gamma-CuTi-type AgZr(001) surface, 19.6 Å film | r²SCAN+rVV10 | work function φ 4.1 eV
palladium diselenide (Pa3̄, no. 205), Pd-site Au (Au_{Pd}), 1 in 8 | vdW-DF-cx (remark: doubtful: it includes the strain energy of another functional's geometry) | substitution energy E_sub 1.1 eV
rhombohedral graphite (C) (R-3m), sheet, 1 layer | DFT (LDA) (remark: doubtful) | work function φ 4.5 eV [measured: C (graphene monolayer, P63/mmc): work function 4.4 eV (monolayer, UPS)]
rock-salt barium oxide(110) surface (Fm3̄m, no. 225), 11.9 Å film | HSE06@PBE | computed E_g 2.8 eV [measured: bulk BaO (rocksalt, Fm-3m): band gap 4.0 eV]
MgZnSe₂ (magnesium zinc selenide) (P6₃mc, no. 186), (101̄0) face, 3.6 Å film | AM05 | electron affinity (EA) 3.2 eV
iridium, (001)-oriented film, about 10 Å thick, with Co for the outermost Ir | DFT-PBEsol | nearest-neighbor distance averaged over all atoms 2.542 angstrom | thickness d from the bottommost to the topmost atom 7.085 angstrom | distance from a substituted site to the nearest host atom in the film 2.501 angstrom
Sn₄Pb₄S₄Te₃Se (I4/mmm, no. 139) | DFT (LDA) | computed E_g 0.0 eV
Sn2GeSiO8 (C2), neutral Si-on-Sn antisite, 24-atom cell | DFT-r2SCAN | mean outward relaxation of the nearest neighbours around the defect -0.320 angstrom | maximum host-atom displacement 0.373 angstrom
SnGeSTe(112̄0) surface (R3m, no. 160), 6.2 Å film | DFT-r2SCAN | computed direct band gap 0.491 eV
Pb₂AlGa₃O₈ (lead aluminum gallium oxide) (P1, no. 1) | DFT (LDA) | ΔH_f -2.1 eV per atom
Ga₃AlN₄ (gallium aluminum nitride) (P4̄3m, no. 215) | PBE+D3(BJ) | computed max. energy gap near E_F 2.151 eV | computed electronic gap between occupied and empty levels 2.151 eV [measured: Al0.25Ga0.75N (alloy, amorphous): optical gap 4.1 eV (film, from transmission cutoff near 300 nm, UV-visible transmission)]
Sc₃AlGa₄O₁₂ (scandium aluminum gallium oxide) (R3, no. 146) | SevenNet-l3i5 (machine-learned potential) | shear modulus (VRH average) 75.49 GPa | VRH-averaged elastic modulus E 199.7 GPa | frequency of the highest optical mode at Γ in the computed cell 666.2 cm⁻¹ | E_mix (ref. AlGaO₃ and ScGaO₃, both R3̄) 18.68 meV/atom | isotropic Poisson ratio (VRH) 0.323 | speed of sound (longitudinal, polycrystalline) 7.619 km s⁻¹
TaTiGeSi₃(100) surface (C2, no. 5), 8.4 Å film | DFT-PBEsol | density of states N(E) averaged over approximately E_F ± 0.2 eV 0.570 states/eV per atom
GaAlO₃ (gallium aluminum oxide) (R3̄, no. 148), (112̄0) face, 7.3 Å film | DFT-PBE | electron affinity (EA) 4.6 eV
α-cristobalite germanium dioxide(001) surface, 9.1 Å film | DFT-PBE | electron affinity (EA) 6.0 eV
AlInGa₄As₆ (aluminum indium gallium arsenide) (Cm, no. 8) | DFT-r2SCAN | ΔH_f -0.5 eV per atom
B1 lead sulfide, S-site As (As_{S}), 1 in 16 | PET-OMat-S (machine-learned potential) | substitution energy E_sub 1.5 eV
C15 ZrV2 (Fd-3m), Cr substituting for V, 1 in 16 | DFT-PBE | density of states N(E) averaged over approximately E_F ± 0.4 eV 1.726 states/eV per atom
VP₂O₇ (P2₁, no. 4) | DFT-PBE | ΔH_f -2.2 eV per atom
Pb2O3 (P21/c), (010) surface, 8.6 Å film | DFT-r2SCAN | ionization potential (IP) 5.5 eV
niningerite (magnesium sulfide), (110) face, 9.2 Å film | MACE-MPA-0 (machine-learned potential) | surface energy 0.8 J m⁻²
Al₄PAsSb₂ (R3m, no. 160), neutral vacant As site (Va_{As}), 32-atom cell, from the pure elements | MACE-MPA-0 (machine-learned potential) | formation energy E_f 3.0 eV
YSc₂N₃ (yttrium scandium nitride) (P3̄m1, no. 164) | DFT-PBEsol | length of lattice vector a 3.256 angstrom | lattice constant c 7.974 angstrom | theoretical density 5.008 g/cm3 | nearest-neighbor distance averaged over all atoms 2.287 angstrom | separation of the closest pair of atoms 2.270 angstrom
δ-titanium nitride, neutral N self-interstitial (Nᵢ), 32-atom cell, Ti-rich | DFT-PBE | formation energy E_f 8.2 eV